Simulation summary

Formula & Space group & System & lab value & Functional & Result \\
\hline
Ru-In-Sn compound Ru$_{2}$InSn & #123 & - & - & HSE06 & average volume per atom 16.1 Å³/atom \\
rubidium sodium mercury arsenide Rb$_{2}$Na$_{2}$HgAs$_{2}$ & #166 & in the unit cell of K$_{2}$Na$_{2}$HgAs$_{2}$ & - & evGW@r²SCAN & calculated lowest direct bandgap 2.073 eV \\
magnesium platinum silicide MgPt$_{2}$Si$_{2}$ & #12 & - & - & HSE06 & average volume per atom 16.4 Å³/atom \\
tetragonal BaMoO$_{4}$ & - & ε_[100] = +2.4%, uniaxial & unstrained BaMoO4 (I41/a): volume = 16.67 Å³/atom (298 K, diffraction) & r2SCAN & average volume per atom 16.9 Å³/atom \\
Pb6SeTe5 & C2/m & - & - & r2SCAN & average volume per atom 34.0 Å³/atom \\
YCuPdIn & F-43m & on the lattice of YPtPdIn & - & LAK & N(E) within ~0.2 eV of E$_{F}$ 0.544 states/eV per atom; ⟨v$_{F}$⟩ 5.693 10⁵ m/s \\
ScBiO$_{2}$I$_{2}$ & #99 & - & - & TASK & calculated lowest direct bandgap 3.507 eV \\
calcium magnesium arsenide CaMg$_{5}$As$_{4}$ & #164 & (10$\bar{1}$0) in-plane biaxial strain of -3% & - & MACE-MPA-0 (machine-learned potential) & average volume per atom 22.1 Å³/atom \\